DFT results

According to r2SCAN meta-GGA, Zr3RuZn2 [I4/mmm] (I4/mmm order with 56% unlike pairs) has a density of electronic states g(E) within roughly 0.4 eV on either side of the Fermi level of 0.489 states/eV per atom and an energy relative to the ordered P4/mmm structure of 27.64 meV per atom. At the HSE06 hybrid DFT level, NaLa2TaO6 [P21/c] (+2.4% biaxial strain in the (100) plane, other dimensions held) shows a theoretical band-gap energy of 5.6 eV. At the PET-MAD-S 1.6 (machine-learned potential) level, LaB$_6$ [#221] shows a volume of 10 Å³ per atom. As measured, it has a volume of 10.26 Å³/atom (diffraction). According to M08-HX, InAlTe$_2$ [#8] (+3% uniaxial strain along [100], other dimensions held) has a theoretical lowest direct bandgap of 3.358 eV. At the GGA-PBEsol level, HfZrTi$_2$Ni$_4$Si$_4$ [#8] (+0.8% uniaxial strain along [100]) shows a density of electronic states g(E) within roughly 0.4 eV on either side of the Fermi level of 0.699 states/eV per atom, a strain-induced change in total energy of 0.103 meV per atom and a σ$_{uniaxial}$ (tensile > 0) of 0.544 GPa. According to PET-OMAD-S (machine-learned potential), Zr5TaSi4 [P4/m] has a volume of 18 Å³ per atom. At the GGA-PBEsol level, IrCo$_2$ [#164] (+2.4% biaxial strain in the (0001) plane) shows a magnetization M of 0.0 μ_B/atom. At the PET-OMAD-S (machine-learned potential) level, Br [Immm] (remark: doubtful: it includes the strain energy of another functional's geometry) shows a relative total energy (Cmce phase taken as zero) of 77.26 meV per atom. According to r²SCAN+D3(BJ), C$_{18}$H$_8$N$_4$O$_2$ [#12] (+1% uniaxial strain along [100]) has a maximum distance from N to its first-shell neighbors of 1.359 Å and an average transverse strain of -0.338 %. According to HSE06+D3, C$_{12}$H$_{12}$Sb$_2$S$_2$ [#2] (at 3 GPa) has a theoretical lowest direct bandgap of 2.108 eV. According to GGA-PBEsol, LaLuO3 [Imma] has a volume of 15 Å³ per atom. According to GGA-PBEsol, NbRu2Mg [Fm-3m] has a C44 of 92.33 GPa, a Poisson's ratio (Hill) of 0.309, a longitudinal wave speed c$_L$ in a polycrystal of 6.075 km s⁻¹, a polycrystalline shear wave velocity of 3.193 km s⁻¹ and a Debye temperature from elastic constants of 432.4 K. According to r²SCAN+D3(BJ), FeCl2F6 [R-3] has a crystallographic density D$_x$ of 3.017 g/cm^3 and a unit-cell parameter c of 8.766 Å. At the HSE06 hybrid DFT level, epsilon-Bi$_2$O$_3$ shows a theoretical lowest direct bandgap of 3.284 eV. Experimentally, Bi2O3 (β, tetragonal, P-421c) has a band gap of 2.58 eV. At the DFT-LDA level, CaMg$_2$MnSe$_4$ [#69] shows a maximum atom-resolved spin moment of 4.416 μB. At the PET-OMat-S (machine-learned potential) level, Ba$_5$Ga [#123] shows a K$_0$ of 11 GPa. At the MACE-MPA-0 (machine-learned potential) level, Mg2Nb2O7 [C2/m] shows a K$_0$ of 99 GPa. According to G0W0+BSE, C$_2$F$_4$ [#14] (at 4 GPa) has a binding energy E$_b$ of the lowest-energy direct exciton of 3.833 eV, a lowest bright exciton energy of 7.263 eV and a refractive index at 589 nm including excitonic effects of 1.497. At the HSEsol level, Zr$_2$CrMnCo$_2$ [#63] (-3% biaxial strain in the (100) plane) shows a magnetization M of 0.8 μ_B/atom. According to rVV10, Sn$_3$Te$_4$ [#14] has a K$_0$ of 31 GPa. At the SevenNet-l3i5 (machine-learned potential) level, Sr3Ga2Cu2O5Se2 [I4/mmm] (-0.5% uniaxial strain along [100]) shows a strain-induced change in total energy of 0.092 meV per atom and a σ$_{uniaxial}$ (tensile > 0) of -0.376 GPa. According to PBEsol+SOC, MnPd8 [I4/mmm] has a density of electronic states g(E) within roughly 0.2 eV on either side of the Fermi level of 1.413 states/eV per atom, a maximum atom-resolved spin moment of 3.866 μB and a maximum on-site orbital magnetic moment (absolute value) of 0.015 μB. According to GGA-PBEsol, WAlO$_4$ [#65] has a Debye temperature from elastic constants of 667.4 K. At the rev-vdW-DF2 level, HgO [P3221] (-0.75% biaxial strain in the (10-10) plane) shows a strain-induced change in total energy of 0.525 meV per atom and a mean in-plane normal stress in the tension-positive convention of -0.502 GPa.